tetragonal Ge$_{9}$C [I$\bar{4}$] was studied in GFN1-xTB (tight binding) (remark: without LO-TO splitting), where its highest phonon wavenumber at q = 0 (without LO–TO splitting) equals 417 cm⁻¹.
AgCu2Sn5 [Cm] was studied in r²SCAN, where its volume equals 22 Å^3/atom.
Within r²SCAN, RuRh4Ni5 [P3m1] (+2.25% biaxial strain in the (0001) plane) is found to have an ε$_{zz}$ (z normal to the (0001) plane) of -1.710 %.
Within SCAN, orthorhombic GaAlAsSb [Pmc2$_{1}$] (remark: doubtful: it includes the strain energy of another functional's geometry) is found to have an enthalpy of formation of -0.3 eV/atom.
orthorhombic La$_{2}$GaTe [Cmcm] was studied in PET-MAD-S 1.6 (machine-learned potential), where its volume equals 31 Å^3/atom.
Within HSE03, hexagonal SrZnSn [P$\bar{6}$m2] (remark: doubtful) is found to have a ⟨v$_{F}$⟩ of 4.394 10⁵ m/s.
cubic Cu$_{3}$AsSe$_{4}$ [P$\bar{4}$3m] was studied in PET-OMat-S (machine-learned potential), where its bulk modulus B$_{0}$ equals 64 GPa.
Within GGA-PBEsol, trigonal In$_{2}$Al$_{6}$As$_{7}$P [P3m1] is found to have a volume of 24 Å^3/atom.
Within r²SCAN, TaCo2 [Fd-3m] (+1.5% biaxial strain in the (001) plane, other dimensions held) is found to have an average DOS within approximately ±0.2 eV of the Fermi level of 0.819 states/eV per atom, a spin polarisation in the vicinity of the Fermi level of 20.33 % and a maximum atom-resolved spin moment of 1.543 μ_B.
Within GGA-PBEsol, monoclinic Li$_{2}$CuPS$_{4}$ [Pc] (remark: doubtful) is found to have an effective mass of electrons of 1.25 m0.
tetragonal Hf$_{4}$MnRh$_{3}$ [P4/mmm] ([110] axis strained by +2.4%, remaining dimensions unchanged) was studied in HSE, where its calculated E$_{gap}$ equals 0.0 eV.
MgMoF6 [R-3] was studied in HSE (remark: doubtful: it includes the strain energy of another functional's geometry), where its enthalpy of formation equals -3.0 eV/atom.
ZnSnP14 [Pnma] (+3% uniaxial strain along [010]) was studied in LAK, where its calculated E$_{gap}$ equals 1.6 eV. When unstrained ZnSnP14 (Pnma) is measured, the band gap is 1.6 eV.
Within MS-B86bl, VFe3 [Pm-3m] (remark: doubtful) is found to have an average DOS within approximately ±0.2 eV of the Fermi level of 0.739 states/eV per atom, a ⟨v$_{F}$⟩ of 3.673 10⁵ m/s, a spin polarisation in the vicinity of the Fermi level of -42.64 % and a maximum atom-resolved spin moment of 1.295 μ_B.
Within DFT-LDA, cubic Cd$_{3}$ZnSe$_{4}$ [P$\bar{4}$3m] is found to have an effective mass of electrons of 0.04 m0.
VCoSi [F-43m] was studied in GGA-PBEsol (remark: without LO-TO splitting), where its highest phonon wavenumber at q = 0 (without LO–TO splitting) equals 374 cm⁻¹.
Within HSE, γ-Si$_{3}$N$_{4}$ [Fd$\bar{3}$m] ([110] axis strained by +1.6%, remaining dimensions unchanged) is found to have a calculated E$_{gap}$ of 4.5 eV. In the lab, unstrained Si3N4 (Fd-3m) shows a band gap of 4.85 eV (powder, soft X-ray emission and absorption).
Within HLE17, monoclinic SiO$_{2}$ [Cc] (shear strain of +1.5% between the [010] and [001] directions) (remark: doubtful) is found to have a reciprocal of the direction-averaged inverse hole effective mass of 2.728 m0.
CaZrN2 [I-42d] was studied in GGA-PBEsol, where its volume equals 16 Å^3/atom.
Within PBEsol+DMFT, tetragonal Pd$_{6}$SbTe$_{2}$ [I4mm] (under biaxial strain of +0.5% in the (001) plane) is found to have a calculated E$_{gap}$ of 0.0 eV.
Within GGA-PBEsol, CaLa2HfO6 [R-3] is found to have a strong optical absorption onset E$_{onset}$ at 10 μm⁻¹ of 4.744 eV, a reflectance (589 nm) of 14.77 %, a 589 nm refractive index of 2.249, a 589 nm extinction coefficient of 0.000, a 193 nm refractive index of 2.517 and a 193 nm extinction coefficient of 1.222.
Within DFT-LDA, FeRu4In5 [P4/mmm] (at 10 GPa) is found to have a net spin moment of 0.2 Bohr magnetons per atom.
Within GGA-PBEsol, L12 VPd$_{3}$ (under biaxial strain of -1% in the (001) plane) is found to have a net spin moment of 0.3 Bohr magnetons per atom.
Within r²SCAN+D3(BJ), tetragonal Ni$_{5}$AlSe$_{2}$ [I4/mmm] ((001) in-plane biaxial strain of +2.25%, no out-of-plane cell relaxation) is found to have a reflectance (589 nm) of 55.46 %, a 589 nm refractive index of 2.730, a 589 nm extinction coefficient of 3.256, a 193 nm refractive index of 1.735 and a 193 nm extinction coefficient of 1.489.